Calculated properties

Task: estimate the GGA-PBEsol result for Na₃Mn₂BiO₆ (C2, no. 5) ((001) in-plane biaxial strain of +2.25%).
Answer: average volume per atom 13 A^3/atom

Q: What does GGA-PBEsol give for Fe₅BGe₂ (I4/mcm, no. 140) ((100) in-plane biaxial strain of +1%)?
A: The average volume per atom is 11 A^3/atom.

Task: estimate the BLYP result for Pt₇In (Fm3̄m, no. 225).
Answer: average volume per atom 17 A^3/atom

Q: What does GGA-PBEsol give for Ti₂Ni₂SiGe (P2₁/m, no. 11) (pressure: 8 GPa)?
A: The average volume per atom is 13 A^3/atom.

Q: What does r²SCAN give for CdHg₂ZnS₄ (Fmm2, no. 42)?
A: The average volume per atom is 24 A^3/atom.

In the lab, unstrained Bi2Ge3O9 (P63/m) shows a volume of 14.86 Å³/atom (diffraction).
Task: estimate the rev-vdW-DF2 result for Bi2Ge3O9 (P63/m) (-1.2% biaxial strain in the (11-20) plane).
Answer: average volume per atom 15 A^3/atom

Q: What does SevenNet-l3i5 (machine-learned potential) give for CaTiSe₃ (Pm3̄m, no. 221)?
A: The average volume per atom is 25 A^3/atom.

Q: What does GGA-PBEsol give for Ti₄WCu₃ (P4/mmm, no. 123)?
A: The average volume per atom is 14 A^3/atom.

Task: estimate the rev-vdW-DF2 result for Pt₃TeS₃Se₂ (P3m1, no. 156) ((0001) in-plane biaxial strain of -1%).
Answer: average volume per atom 20 A^3/atom

Task: estimate the LDA result for TiOsFeAl (F4̄3m, no. 216) ((001) in-plane biaxial strain of +3.6%).
Answer: average volume per atom 13 A^3/atom

Task: estimate the BEEF-vdW result for Pt₂SSeTe₂ (R3m, no. 160).
Answer: average volume per atom 24 A^3/atom

Task: estimate the SevenNet-l3i5 (machine-learned potential) result for LuAl2GaN4 (Cmmm).
Answer: average volume per atom 10 A^3/atom

Measurements on Mg4Ta2O9 (P-3c1) find a volume of 10.82 Å³/atom (diffraction).
Q: What does r²SCAN give for corundum-type Mg₄Ta₂O₉?
A: The average volume per atom is 11 A^3/atom.

Task: estimate the r²SCAN result for Ga₃Al₂N₄P (R3m, no. 160) (uniaxially strained by +1.2% along [0001]).
Answer: average volume per atom 13 A^3/atom

When ZrTe (P-6m2) is measured, the volume is 23.68 Å³/atom (diffraction).
Q: What does rMS-RPBEl give for zirconium monotelluride (Fm3̄m, no. 225)?
A: The average volume per atom is 25 A^3/atom.

Q: What does rev-vdW-DF2 give for GeSb4Se7 (P-3m1) (at 2 GPa)?
A: The average volume per atom is 25 A^3/atom.

Q: What does r2SCAN+D3(BJ) give for Cu₂AsCl (P3m1, no. 156) (pressure: 1.5 GPa)?
A: The average volume per atom is 16 A^3/atom.

Q: What does MACE-MPA-0 (machine-learned potential) give for Si3Ge5 (R3m) (+1.5% biaxial strain in the (0001) plane)?
A: The average volume per atom is 23 A^3/atom.

Q: What does GGA-PBEsol give for Ba₄SnCl₁₀ (I4/m, no. 87)?
A: The average volume per atom is 30 A^3/atom.

In the lab, C20H14F4O4 (P-1) at ambient pressure shows a volume of 10.56 Å³/atom (203 K, diffraction).
Task: estimate the HSE06+D3(BJ) result for C₂₀H₁₄F₄O₄ (P1̄, no. 2) (pressure: 0.5 GPa).
Answer: average volume per atom 10 A^3/atom

Q: What does r²SCAN give for CdZnSi₂O₆ (P3m1, no. 156)?
A: The average volume per atom is 10 A^3/atom.

Task: estimate the LDA result for Ba₂CaScTi₂O₉ (P3̄m1, no. 164).
Answer: average volume per atom 12 A^3/atom

Task: estimate the r²SCAN result for Nb₂W₃ (R3̄m, no. 166).
Answer: average volume per atom 17 A^3/atom

Q: What does r²SCAN give for Pb5SnS6 (P2/m) (at 4.5 GPa)?
A: The average volume per atom is 25 A^3/atom.

Q: What does rev-vdW-DF2 give for Al₃B₃N₅Sb (Cm, no. 8) (pressure: 2.5 GPa)?
A: The average volume per atom is 13 A^3/atom.

Q: What does GGA-PBEsol give for Sc5Co4Sn (P4/mmm)?
A: The average volume per atom is 16 A^3/atom.

Task: estimate the rVV10 result for C₄Br₄S₃ (P1̄, no. 2) (pressure: 1 GPa).
Answer: average volume per atom 21 A^3/atom

Q: What does r2SCAN+rVV10 give for C₅H₄N₂Se₂ (P2₁/m, no. 11)?
A: The average volume per atom is 12 A^3/atom.

Task: estimate the r²SCAN result for Na2BaSrB2O6 (Cm) (+2% biaxial strain in the (100) plane).
Answer: average volume per atom 13 A^3/atom

When HfPdSi (Pnma) is measured, the volume is 16.05 Å³/atom (diffraction).
Task: estimate the GGA-PBEsol result for HfPdSi (Pnma, no. 62).
Answer: average volume per atom 16 A^3/atom

Task: estimate the LDA result for Ti4Rh4Sb3As (P-43m).
Answer: average volume per atom 18 A^3/atom

Task: estimate the HSE result for WIrCoCu (F-43m) (at 6 GPa).
Answer: average volume per atom 13 A^3/atom